{"formula": "BaS2 (barium disulfide)", "sg": "I4/mcm", "xc": "rSCAN", "calculated smallest direct gap [eV]": 2.100}
{"formula": "Zn4S2SeTe", "sg": "Pm", "case": "-1.6% [100] uniaxial strain", "xc": "DD-RSH-CAM", "calculated smallest direct gap [eV]": 2.482}
{"formula": "rhombohedral aluminium carbide", "xc": "PBEsol0", "calculated smallest direct gap [eV]": 3.593}
{"formula": "LaBa2O3F", "sg": "P4/nmm", "xc": "HSEsol", "calculated smallest direct gap [eV]": 3.824, "direction-averaged hole mass m_h (harmonic mean) [m_e]": 1.139}
{"formula": "TlSe-type InKS2", "xc": "DFT-PBEsol", "calculated smallest direct gap [eV]": 2.184}
{"formula": "InBi2SbTe6", "sg": "Cm", "xc": "B3LYP", "calculated smallest direct gap [eV]": 1.221}
{"formula": "m-lanthanum niobate", "case": "(010)-plane biaxial strain: +1%", "xc": "optB88-vdW", "calculated smallest direct gap [eV]": 3.810, "measured": "unstrained LaNbO4 (monoclinic fergusonite, C2/c): band gap 4.35 eV (powder, UV-vis diffuse reflectance)"}
{"formula": "ZnSiP2 (zinc silicon phosphide)", "sg": "Pna21", "xc": "TASK", "calculated smallest direct gap [eV]": 2.232, "measured": "ZnSiP2 (chalcopyrite, I-42d): smallest direct gap 2.96 eV (298 K, at Gamma)"}
{"formula": "ordered Sc0.5Ga0.5N", "sg": "R-3m", "xc": "DD-RSH-CAM", "calculated smallest direct gap [eV]": 4.176}
{"formula": "Li3ScAs2", "sg": "P-3m1", "case": "on the lattice of Li3GdAs2", "xc": "DFT-HSE06", "calculated smallest direct gap [eV]": 1.466}
{"formula": "VAu3Se4", "sg": "P-43m", "case": "(110)-plane biaxial strain: -0.75%", "xc": "DFT-HSE06", "calculated smallest direct gap [eV]": 1.560, "strain energy per atom [meV per atom]": 0.546, "mean in-plane stress σ_∥ (positive = tensile) [GPa]": -0.419}
{"formula": "Li2Ba2ZrS5", "sg": "C2/m", "case": "-0.5% biaxial strain in the (001) plane", "xc": "TASK", "calculated smallest direct gap [eV]": 2.200}
{"formula": "KClF2", "sg": "C2/m", "xc": "r²SCAN0", "calculated smallest direct gap [eV]": 6.538}
{"formula": "RbBr3 (rubidium tribromide)", "sg": "P-1", "case": "keeping the KBr3 lattice", "xc": "MS-PBEl", "calculated smallest direct gap [eV]": 2.383}
{"formula": "ordered In0.4Al0.6Sb", "sg": "R3m", "xc": "DFT-HSE06", "calculated smallest direct gap [eV]": 1.230}
{"formula": "ScVO4 (scandium vanadate)", "sg": "Cmcm", "xc": "DFT (LDA)", "calculated smallest direct gap [eV]": 2.954, "measured": "ScVO4 (I41/amd): optical gap 3.49 eV (77 K, lowest band of the luminescence excitation spectrum)"}